Calculated properties

1. GaS in P6$_3$mc, no. 186: PBE+D3(BJ) (remark: without LO-TO splitting) top optical phonon 358 cm-1; vs measured: GaS (layered hexagonal, P63/mmc): highest zone-centre phonon 359 cm⁻¹ (Raman spectroscopy)
2. TiCoNiAl in P4mm, no. 99: PET-OMat-S (machine-learned potential) (remark: without LO-TO splitting) top optical phonon 363 cm-1